## Li6SbAs [P-3m1], 2 + 2 superlattice
LC-ωPBE results
computed bandgap: 4.84 eV

## SrAgIn₂Ge [I4mm, No. 107]
RPA@r²SCAN results
E_form: -0.35 eV per atom

## FeGa₂Te₄ [P4̄2m, No. 111], -3.6% strain along [001], no Poisson relaxation
DFT-PBEsol results
remark: not the ground state; without LO-TO splitting
highest Γ-point phonon frequency: 241 cm^-1

## Sc₂AlN₃ [P3̄m1, No. 164], under biaxial strain of -0.5% in the (0001) plane
DFT-r2SCAN results
atomic volume: 10.3 Å^3/atom

## ordered In₀.₂₅Ga₀.₇₅P₀.₅Sb₀.₅ [R3m, No. 160]
DFT (LDA) results
atomic volume: 25.0 Å^3/atom

## Al₃Te₂Se [C2/m, No. 12]
DFT (LDA) results
atomic volume: 22.5 Å^3/atom

## 4H-ZnS [P63mc], at 5 GPa
DFT-r2SCAN results
atomic volume: 18.5 Å^3/atom
experiment: ZnS (4-layer polytype, P63mc) at ambient pressure: volume 19.81 Å³/atom (diffraction)

## ZrVGa [P4/nmm, No. 129]
DFT-PBEsol results
computed bandgap: 0.00 eV

## BaLaNi₂As₂ [P3̄m1, No. 164]
DFT-r2SCAN results
mean density of states in a window of roughly ±0.2 eV centred on EF: 0.399 states/eV per atom

## VCrNi8 [P4/m], +2.4% biaxial strain in the (001) plane
optB88-vdW results
mean density of states in a window of roughly ±0.2 eV centred on EF: 1.320 states/eV per atom
strain energy Es: 9.078 meV per atom
mean in-plane stress (negative in compression): 4.983 GPa

## ordered Ge₀.₇₅Si₀.₂₅O₂ [Cmmm, No. 65]
PET-OMat-S (machine-learned potential) results
isotropic average of the lattice thermal conductivity tensor at room temperature: 28.78 W/(m K)
direction-averaged lattice contribution to the thermal conductivity at room temperature with every element isotopically pure: 29.95 W/(m K)

## ordered InP₀.₂₅Sb₀.₇₅ [R3m, No. 160]
DFT-PBEsol results
atomic volume: 32.2 Å^3/atom